Computed values

formula; symmetry; system; method; remark; result; lab value
FeSi-type RuSi; -; -; DFT-PBEsol; -; mean atomic volume 12.9 Å³ per atom; -
triclinic AsBiF12Li2; P-1; -; DFT-r2SCAN; -; mean atomic volume 12.5 Å³ per atom; -
orthorhombic ordered InP0.5Sb0.5; Pmm2; -; DFT (LDA); -; calculated energy band gap 0.00 eV; -
trigonal cobalt nickel lead germanide Co2Ni2PbGe; P3m1; under 5 GPa pressure; DFT-PBEsol; -; "lattice constant a 4.001 Å; lattice constant c 5.436 Å; ρ 11.35 g/cm³; ⟨dNN⟩ 2.367 Å"; -
tetragonal cobalt hafnium germanide Co4Hf4Ge7; I4/mmm; (001)-plane biaxial strain: +1%; DFT-r2SCAN; -; calculated energy band gap 0.00 eV; -
Se; R-3; -; DFT-r2SCAN; doubtful: it includes the strain energy of another functional's geometry; relative energy E_rel (reference: P21/c structure) 22.15 meV/atom; -
trigonal Ni-Ag-Cu compound Ni3Ag2Cu; P3m1; -; PET-OMat-S (machine-learned potential); -; bulk modulus K 139 GPa; -
In5PAs4; Cm; -; MACE-MPA-0 (machine-learned potential); -; bulk modulus K 56 GPa; -
HfSnTe4; Imma; -; DFT-PBEsol; -; density of states N(E) averaged over approximately EF ± 0.4 eV 0.495 states/eV per atom; -
rock-salt NZr; -; (001)-plane biaxial strain: -3%; SCAN; -; mean atomic volume 11.5 Å³ per atom; unstrained NZr (Fm-3m): volume 11.99 Å³/atom (diffraction)
Ti2ScBiO6; R3; -; DFT-PBEsol; -; mean atomic volume 11.4 Å³ per atom; -
tetragonal neodymium iron oxide Nd2FeO4; I4/mmm; -; HSEsol; -; calculated energy band gap 0.00 eV; -
rhombohedral GeSeSnTe; R3m; -; DFT-PBE; -; "ρ 5.829 g/cm³; ⟨dNN⟩ 2.872 Å; lattice constant a 4.248 Å; lattice constant c 21.75 Å; mean distance d_avg of the 6 nearest atoms from the Ge site 2.996 Å"; -
rhombohedral C3Si2; R3m; (0001)-plane biaxial strain: +1.5%; DFT-PBEsol; -; "directional harmonic mean hole mass ⟨1/mh*⟩⁻¹ 0.603 m₀; E_strain 7.582 meV/atom; mean in-plane stress (negative in compression) 8.139 GPa"; -
cubic Zr-Cu-Al compound ZrCu2Al; Fm-3m; at the lattice parameters of ZrCu2Cd; WC; -; "density of states N(E) averaged over approximately EF ± 0.2 eV 0.334 states/eV per atom; average Fermi velocity 6.887 10⁵ m/s"; -
rhombohedral KNaO6Sb2; R3; -; DFT-PBE; -; electron effective mass 0.42 m₀; -
CaC2-type BaO2; -; uniaxial [100] strain of -1%; GLLB-SC; -; electron effective mass 0.56 m₀; -
orthorhombic Cu-Hf-Ti-Bi compound CuHfTiBi3; Pmm2; under +6.75% shear between [001] and [100]; PET-OMAD-S (machine-learned potential); -; "E_strain 9.389 meV/atom; shear stress σs 2.108 GPa"; -
triclinic SeTe; P1; P1-type order, 33% pairs of dissimilar atoms; DFT-PBE; doubtful: it includes the strain energy of another functional's geometry; energy relative to the C2 ordering with 100% unlike pairs 25.77 meV/atom; -
rhombohedral lutetium copper oxide LuCuO2; R-3m; under 1.5 GPa pressure; AM05; -; electron effective mass 0.62 m₀; -
PbBi2SnO6; R3; -; MACE-MPA-0+D3(BJ) (machine-learned potential); -; formation energy per atom -1.50 eV/atom; -
orthorhombic tantalum titanium zinc silicide TaTi3Zn2Si2; Cmme; -; DFT-PBEsol; -; formation energy per atom -0.39 eV/atom; -
wurtzite SeZn; -; (0001) biaxial strain, ε∥ = +1.5%, ε⊥ = 0; DFT-PBEsol; doubtful; static k value 10.4; unstrained SeZn (zincblende, F-43m): static permittivity 9.2
monoclinic GeHf3O8; Cm; -; SevenNet-0 (machine-learned potential); -; mean atomic volume 13.4 Å³ per atom; -
tetragonal copper indium oxide CuInO2; P4mm; -; PET-OMat-S (machine-learned potential); -; mean atomic volume 13.4 Å³ per atom; CuInO2 (R-3m): volume 13.60 Å³/atom (diffraction)
SiSn; P-3m1; -; DFT-PBEsol; -; bulk modulus K 56 GPa; -
HfZrSe4; I-4m2; at 4.5 GPa; DFT-PBEsol; -; ΔV/V0 -9.075 %; -
HfRhGe; P-62m; -2% uniaxial strain along [0001]; DFT-r2SCAN; -; mean atomic volume 16.2 Å³ per atom; -
AsVO4; Cmcm; -; DFT-HSE06; -; maximum atom-resolved spin moment 1.867 Bohr magnetons; -
rhombohedral ordered Ge0.4Si0.6; R3m; -; DFT (LDA); -; directional harmonic mean hole mass ⟨1/mh*⟩⁻¹ 0.139 m₀; -
hexagonal AsB; P63/mmc; (0001)-plane biaxial strain: +3%; GFN1-xTB (tight binding); -; calculated energy band gap 0.00 eV; unstrained AsB (zincblende, F-43m): band gap 1.82 eV
tetragonal barium strontium titanium selenide BaSrTi2Se6; P4/mmm; under 2 GPa pressure; DFT-r2SCAN; doubtful; density of states N(E) averaged over approximately EF ± 0.2 eV 0.268 states/eV per atom; -